DFT results

1. ordered Ga₀.₅Al₀.₅P₀.₂₅As₀.₇₅(11-20) surface in R3m, No. 160, 3.9-Å-thick slab: LDA valence band maximum below the vacuum level 5.7 eV
2. rock-salt zirconium monoarsenide, neutral As vacancy defect (VAs), 32 atoms per supercell: LDA mean radial displacement of the defect's first coordination shell (positive outward) 0.099 Å, maximum host-atom displacement 0.099 Å
3. ordered Bi₂Te₁.₅Se₁.₅, sheet: r2SCAN valence band maximum below the vacuum level 5.9 eV
4. tungsten molybdenum silicide W₂MoSi₆ in C222, No. 21, (001)-oriented surface, 6.6-Å-thick slab: PBE WF 4.3 eV
5. orthorhombic perovskite barium titanium oxide, N substituting for O (NO) (next to 2 Ti), on 1 of 18 sublattice sites: PBE net magnetic moment of the simulation cell (spin only) 1 Bohr magnetons, max. atomic spin moment ms 0.568 Bohr magnetons
6. 2H-WS2 in P63/mmc, sheet, 1 layer: HSE06@PBE conduction band minimum below the vacuum level 3.5 eV [experimental value: WS2 (R3m): electron affinity 3.62 eV (film, 1 layer, inverse photoemission with UPS)]
7. orthorhombic platinum monogermanide(100) surface, 5.7-Å-thick slab: PBEsol (remark: doubtful) electronic DOS in a window of about ±0.2 eV centered on the Fermi energy 0.572 states/eV per atom
8. fluorite-type platinum dialuminide(111) surface, 10.2-Å-thick slab: PBEsol average nearest-neighbor distance 2.516 Å, height difference between the highest and lowest nuclei in the film 8.062 Å, minimum interatomic distance 2.496 Å